| Crystal | Symmetry | Case | Theory | Remark | Cell volume per atom [Å³ per atom] | expt. |
|---|---|---|---|---|---|---|
| Ba<sub>3</sub>P | P6<sub>3</sub>/mcm, #193 | pressure: 4 GPa | MACE-MPA-0 (machine-learned potential) | - | 41.5 | - |
| zinc-blende SiGe | F-43m, #216 | - | GFN1-xTB (tight binding) | - | 23.1 | - |
| Zn4Bi3Sb | P-6m2 | - | MACE-MPA-0 (machine-learned potential) | - | 24.7 | - |
| ScGa<sub>2</sub>AlO<sub>6</sub> | R3, #146 | +1% [11-20] uniaxial strain | DFT-PBE | - | 10.2 | - |
| GeSi<sub>3</sub>C<sub>4</sub> | Amm2, #38 | - | DFT-PBEsol | - | 10.7 | - |
| fluorite-type CoSi2 | Fm-3m | - | DFT-PBE | - | 12.9 | volume = 12.87 Å³/atom (diffraction) |
| Ag<sub>5</sub>InSn<sub>2</sub> | Pmm2, #25 | (010) in-plane biaxial strain of +0.8% | PET-OMAD-S (machine-learned potential) | - | 19.4 | - |
| GeSi2O6 | C2 | +0.8% biaxial strain in the (001) plane | SevenNet-l3i5 (machine-learned potential) | - | 13.8 | - |
| PrFe<sub>2</sub>GaP | I4mm, #107 | - | SevenNet-l3i5 (machine-learned potential) | - | 16.3 | - |
| WMo<sub>3</sub>S<sub>8</sub> | Imm2, #44 | - | DFT (LDA) | - | 16.9 | - |
| zinc-blende HgTe | - | - | DFT-PBE | - | 36.7 | volume = 33.85 Å³/atom (diffraction) |
| ZrGa2-type TiAl<sub>2</sub> | - | -1% [010] uniaxial strain | PET-OMAD-S (machine-learned potential) | - | 15.5 | unstrained TiAl2 (Cmmm): volume = 16.09 Å³/atom (diffraction) |
| Sb<sub>2</sub>SeTe<sub>2</sub> | C2/m, #12 | - | PET-OMat-S+D3(BJ) (machine-learned potential) | - | 29.3 | Sb2SeTe2 (R-3m): volume = 30.32 Å³/atom (302 K, diffraction) |
| NaAgCl<sub>2</sub> | P-3m1, #164 | (0001) in-plane biaxial strain of -1.5% | DFT (LDA) | - | 20.0 | - |
| Al<sub>2</sub>BN<sub>3</sub> | P3m1, #156 | pressure: 8 GPa | DFT-r2SCAN | - | 8.7 | - |
| TaW<sub>6</sub>Mo | R-3m, #166 | - | DFT-PBEsol | - | 15.8 | - |
| In<sub>5</sub>Ga<sub>3</sub>Se<sub>5</sub>S<sub>3</sub> | Pm, #6 | - | SevenNet-0+D3(BJ) (machine-learned potential) | - | 26.7 | - |
| RbAu<sub>3</sub>O<sub>2</sub> | P-3m1, #164 | - | DFT-PBE | - | 26.9 | - |
| IrCo | R-3m | - | revPBE | - | 13.1 | - |
| Cd<sub>5</sub>S<sub>3</sub>Se<sub>2</sub> | R3m, #160 | - | PET-MAD-S 1.6 (machine-learned potential) | - | 26.7 | - |
| Cu2HgSiSe4 | I-4 | -0.8% biaxial strain in the (001) plane | MACE-MPA-0+D3(BJ) (machine-learned potential) | - | 22.4 | - |
| AlC<sub>2</sub>N | P222<sub>1</sub>, #17 | - | DFT-PBEsol | - | 8.1 | - |
| WC-type WN | - | - | DFT-PBE | - | 10.4 | volume = 10.23 Å³/atom (diffraction) |
| LiLaSb<sub>2</sub>O<sub>7</sub> | I-4m2, #119 | - | DFT-r2SCAN | - | 13.6 | - |
| LiBaH3 | Pm-3m | - | DFT-r2SCAN | - | 12.8 | - |
| hexagonal Mg<sub>2</sub>Ni | P6<sub>2</sub>22, #180 | (11-20) in-plane biaxial strain of -1% | EAM (force field) | doubtful: it relaxed to a cell whose proportions differ from the given one's by over 8% | 19.0 | unstrained Mg2Ni (P6222): volume = 17.25 Å³/atom (diffraction) |
| SiO<sub>2</sub> | C2, #5 | (001) in-plane biaxial strain of +2% | PET-OMAD-S (machine-learned potential) | - | 17.7 | unstrained SiO2 (P3221): volume = 12.56 Å³/atom (diffraction) |
| Ti<sub>2</sub>CN | R-3m, #166 | - | DFT (LDA) | - | 9.4 | - |
| Mn3CoNi2P3 | Amm2 | - | PET-OMat-S (machine-learned potential) | - | 11.3 | - |
| LaTaP2Cl2 | R-3m | - | DFT-PBE | - | 23.3 | - |
| SnGe2O6 | C222 | - | RPBE | - | 19.1 | - |
| CdIn<sub>2</sub>Se<sub>4</sub> | Fmm2, #42 | - | MACE-MPA-0 (machine-learned potential) | - | 30.6 | - |